Simulation summary

1. Nb4AlC2P (P-6m2), Hg substituting for Al, 1 in 4: HSEsol average DOS within approximately ±0.4 eV of the Fermi level 0.307 states/eV per atom
2. Ga2Al5P4As3 (R3m, #160), neutral Al vacancy (site 1 of 5), 42-atom cell, μi = μi(pure element): PBEsol (remark: doubtful: it relaxed to a cell whose proportions differ from the given one's by over 8%) ΔEf 5.04 eV
3. (010)-oriented Ca2Mn2P2N surface (C2/m, #12), film thickness 3.7 Å: HSE06 WF 3.70 eV
4. (100)-oriented Rb2PdP2 surface (Cmcm, #63), film thickness 9.7 Å: MACE-MPA-0 (machine-learned potential) γ_surf 0.29 J/m2
5. Hf4N3 (R3m, #160): PBEsol (remark: doubtful: the average over energy may be far from the value at the Fermi level itself, and can even change the other way) average DOS within approximately ±0.4 eV of the Fermi level 0.426 states/eV per atom
6. Na2AgP (Cmcm, #63), Hg-on-Na substitution, 1-in-16 replacement: SOGGA (remark: doubtful: it includes the strain energy of another functional's geometry) substitutional energy 1.16 eV
7. Sr4Bi2Sb (I-42d): HSE06 average DOS within approximately ±0.4 eV of the Fermi level 0.617 states/eV per atom
8. BaCu2Se2 (P-3m1, #164): r2SCAN average volume per atom 22.7 Å^3/atom [experimental value: BaCu2Se2 (Pnma): volume 21.75 Å³/atom (diffraction)]